DFT results

RbNa2BO3 (#59) by DFT-r2SCAN -> magnetic moment per atom 0.0 μB per atom
La4O4Se3 (#38) by DFT-HSE06 -> theoretical bandgap 2.2 eV; vs expt.: optical gap = 1.9 eV (roughly, at an unstated temperature, by diffuse reflectance)
CsSnBi (#186) by DFT-HSE06 -> theoretical bandgap 0.3 eV
MgSnP2 (#122) by DFT-r2SCAN -> theoretical bandgap 1.8 eV
Os2HfIn (Fm-3m) by DFT-r2SCAN -> volume 17 Å3/atom
orthorhombic NaTaO3 (#62) by DFT-HSE06 -> theoretical lowest direct bandgap 4.21 eV; vs expt.: band gap = 4.1 eV (orthorhombic, direct)
hexagonal KLiSO4 by DFT-PBE -> magnetic moment per atom 0.0 μB per atom
BaSrI4 (#11) by r2SCAN+rVV10 -> ΔE_f -2.0 eV atom⁻¹
EuTeS3 (#161) by r2SCAN+rVV10 -> ρ 4.49 g/cm³, energy relative to competing phases 102 meV/atom, cohesive energy 3.77 eV atom⁻¹
Ba2SiO3S (#36) by DFT-PBE -> theoretical lowest direct bandgap 3.57 eV
chalcopyrite-type ZnSiP2 by DFT-HSE06 -> theoretical bandgap 2.0 eV; vs expt.: band gap = 2.07 eV (experimental pseudodirect gap quoted from Landolt-Börnstein)
NdSF (P4/nmm) by DFT-PBE (remark: 4f moments left out) -> magnetic moment per atom 0.0 μB per atom